Compound  Space group  System  Functional  Remark  Result  experimental value
monoclinic Te2GeO6  P2_1/c, no. 14  -  PBEsol  -  lattice parameter along the a axis 5.246 Å; b-axis length 6.888 Å; length of lattice vector c 8.932 Å; conventional unit cell angle β 124.4 °  -
orthorhombic PtSi  Pnma, no. 62  Ga substitutional on Si, 25% Ga  r2SCAN  -  average DOS within approximately ±0.4 eV of the Fermi level 0.199 states/eV per atom  -
tetragonal FeCu  P4/mmm, no. 123  -  PBEsol  -  ρ 8.775 g/cm^3; Cu–neighbour distance averaged over the 12 closest atoms 2.521 Å; Fe–neighbour distance averaged over the 12 closest atoms 2.521 Å  -
L10 FeNi  P4/mmm  -  r2SCAN  -  average DOS within approximately ±0.4 eV of the Fermi level 0.558 states/eV per atom; electron spin polarization in an energy window around EF -54.12 %; largest atomic spin magnetic moment 2.880 μB  FeNi (alloy, Fm-3m): ordered moment = 2.6 μB (for Fe, neutron diffuse scattering)
4H-SnS2  P63mc  sheet, 2 layers  HSE06  -  IP 7.30 eV  SnS2 (P-3m1): ionisation energy = 6.44 eV (single crystal, 300 K, slight surface contamination, possible band bending, XPS)
monoclinic HfZrSnSe6  Cm, no. 8  freestanding sheet, 2 layers  LDA  -  calculated electronic band gap 0.21 eV  -
orthorhombic Fe5Ni  Cmmm, no. 65  -  AM05  -  average DOS within approximately ±0.2 eV of the Fermi level 1.042 states/eV per atom; electron spin polarization in an energy window around EF 13.58 %; largest atomic spin magnetic moment 2.342 μB  -
Cu2WS4  -  As substitutional on S in a sheet, 25% As  PBEsol+U  doubtful: the moment doesn't fit the electron count, so bands are partly filled on this k-mesh  net μ_spin per cell 0.673 μB; largest atomic spin magnetic moment 0.123 μB  -
tetragonal CsScF4  I-4m2, no. 119  (100) facet, 4.1 Å film  PBEsol  -  IP 7.78 eV  -
rhombohedral Li3CaMnN3  R-3, no. 148  -  PBE  -  lattice parameter along the a axis 5.719 Å; length of lattice vector c 18.51 Å  a = 5.744, c = 18.56 Å (single crystal, 295 K, single-crystal X-ray diffraction)
rhombohedral MgAg  R-3m, no. 166  (10-10) facet, 3.5 Å film  PBE  -  work function φ 3.81 eV  -
monoclinic Ti2GeO6  C2, no. 5  -  PBE  doubtful  electron effective mass 1.79 m0  -
rhombohedral NiCoO2  R-3m, no. 166  (11-20) facet, 5.6 Å film  PBEsol  -  work function φ 4.61 eV  -
FeNiB2  -  (010) film, about 9 Å thick (on the ordered crystal's own axes), with Pd for the outermost Fe  PBEsol  -  average nearest-neighbour interatomic distance 1.929 Å; distance between the outermost atomic planes 7.894 Å; shortest interatomic distance between a substituted site and the remainder of the film 2.127 Å  -
Cu  Fm-3m  neutral Cu vacancy, 27-atom cell  PBE  -  mean radial shift ⟨Δr⟩ of the defect's first neighbours (negative if inward) -0.026 Å; maximum atomic displacement in the host lattice 0.026 Å  -
tetragonal Fe2Pt3Pd3  P4mm, no. 99  -  SevenNet-0 (machine-learned potential)  -  Hill-averaged shear modulus GH 61.04 GPa; Young's modulus E in the Hill approximation 165.2 GPa; C11 227.1 GPa; C12 164.8 GPa; C13 168.3 GPa; C33 233.2 GPa  -
monoclinic InGaAlAs3  Cm, no. 8  (010) facet, 4.1 Å film  revPBE  -  calculated electronic band gap 1.79 eV  -
rhombohedral SbAs4P3  R3m, no. 160  -  PBEsol  -  calculated electronic band gap 0.00 eV  -
rhombohedral ordered Hf0.6Zr0.4N  R-3m, no. 166  -  PET-OMat-S (machine-learned potential)  -  K0 243 GPa  -
hexagonal IrCuAl2  P6_3mc, no. 186  (10-10) facet, 10.8 Å film  PBEsol  -  average nearest-neighbour interatomic distance 2.466 Å; separation of the film's two opposite outermost atomic planes 10.19 Å; shortest nearest-neighbor distance 2.425 Å  -
tetragonal KMgAs  P4/nmm, no. 129  -  PBE  -  calculated largest spacing between adjacent energy levels near the Fermi level 1.123 eV; calculated occupied-unoccupied gap 1.123 eV  -
cubic CdS  F-43m, no. 216  (110) facet, 6.3 Å film  PBE+D3(BJ)  -  CBM depth below vacuum 4.18 eV  CdS (P63mc): electron affinity = 4.5 eV (approximate value)
orthorhombic ordered In0.625Ga0.25Al0.125Sb  Amm2, no. 38  Sn substitutional on In (site 3 of 3), 20% Sn  PBE  -  calculated occupied-unoccupied gap 0.000 eV  -
rhombohedral CaZrBi2  R-3m, no. 166  (11-20) facet, 8.6 Å film  PBE  -  average nearest-neighbour interatomic distance 2.986 Å; separation of the film's two opposite outermost atomic planes 7.103 Å; shortest nearest-neighbor distance 2.871 Å  -
PdTaNbS6  Cm  -  PBE+D3(BJ)  -  lattice parameter along the a axis 11.57 Å; b-axis length 3.240 Å; length of lattice vector c 9.823 Å  -
Bi2Sb2Se3Te3  Pm  -  r2SCAN+D4  doubtful: it includes the strain energy of another functional's geometry  heat of formation -0.24 eV/atom  -
W2MoTeS3Se2  -  freestanding sheet  revTPSS  -  directionally averaged hole effective mass (harmonic mean) 0.557 m0; mixing enthalpy ΔH_mix with respect to W2MoS4Se2 and W2MoTe4Se2 in the same 2D structure 3.848 meV per atom  -
trigonal TaMoCN  P3m1, no. 156  O substitutional on N (next to 6 Mo), 25% O  PBEsol  -  average DOS within approximately ±0.4 eV of the Fermi level 0.386 states/eV per atom  -
tetragonal NiO2  I4/m, no. 87  (110) facet, 20.0 Å film  PBEsol  -  average nearest-neighbour interatomic distance 1.849 Å; separation of the film's two opposite outermost atomic planes 19.03 Å; shortest nearest-neighbor distance 1.802 Å  -
wurtzite BeSe  -  (11-20) facet, 3.7 Å film  PBE  -  CBM depth below vacuum 2.71 eV  -
trigonal Ti2HfCN2  P3m1, no. 156  neutral B interstitial defect, 24-atom cell  r2SCAN  -  average DOS within approximately ±0.4 eV of the Fermi level 0.327 states/eV per atom  -
trigonal SbBN2  P-3m1, no. 164  neutral B vacancy, 32-atom cell, from the pure elements  rev-vdW-DF2  -  energy of formation 5.49 eV  -